First-principles data

Sr₂NiB₂O₆ [P2₁/c] | PBE+U | net magnetic moment μ: 0.2 μ_B/atom
face-centered cubic Co | SCAN | net magnetic moment μ: 1.8 μ_B/atom; vs measured: net moment 1.75 μB/atom (extrapolated to 0 K, by extrapolation from cubic alloys)
MnPdNi₂ [R3m] | DFT-PBEsol (remark: not the ground state; doubtful) | net magnetic moment μ: 0.7 μ_B/atom
KTi₂VF₁₀ [Fdd2] | PBE+U | net magnetic moment μ: 0.3 μ_B/atom
BaSrRu2O6 [P4/mmm], +2% uniaxial strain along [110] | DFT-PBE | net magnetic moment μ: 0.4 μ_B/atom
MnPdTe2 [P-3m1], -1.5% uniaxial strain along [0001] | DFT-PBE | net magnetic moment μ: 0.9 μ_B/atom
L12 Pt₃Fe | DFT-PBE (remark: not the ground state) | net magnetic moment μ: 1.1 μ_B/atom; vs measured: Fe0.25Pt0.75 (alloy, Fm-3m): saturation moment per atom 0.94 μB (4.2 K, magnetization)
Fe₃C₂ [Pnma] | DFT-r2SCAN | net magnetic moment μ: 1.0 μ_B/atom
PbRuO3 [R3m] | DFT-PBEsol (remark: not the ground state) | net magnetic moment μ: 0.3 μ_B/atom
L10 NiFe [P4/mmm] | DFT (LDA) | net magnetic moment μ: 1.6 μ_B/atom; vs measured: Fe0.5Ni0.5 (alloy, Fm-3m): saturation moment per atom 1.69 μB (experimental value quoted from Swartzendruber et al.)
MnS2 [Fd-3m] | DFT (LDA) | net magnetic moment μ: 0.9 μ_B/atom
PtNi₃ [C2/m], -0.5% strain applied along the [001] axis | DFT-PBE | net magnetic moment μ: 0.6 μ_B/atom; vs measured: unstrained Ni0.75Pt0.25 (alloy): saturation moment per atom 0.44 μB
CoGe [Pm3̄m] | DFT-PBEsol | net magnetic moment μ: 0.3 μ_B/atom
RhCo [R3̄m] | DFT (LDA) (remark: not the ground state; doubtful) | net magnetic moment μ: 0.7 μ_B/atom
FeGa₂Te₄ [P4̄2m] | DFT-PBEsol | net magnetic moment μ: 0.0 μ_B/atom
V₂HfMoO₈ [Cmmm] | SCAN | net magnetic moment μ: 0.3 μ_B/atom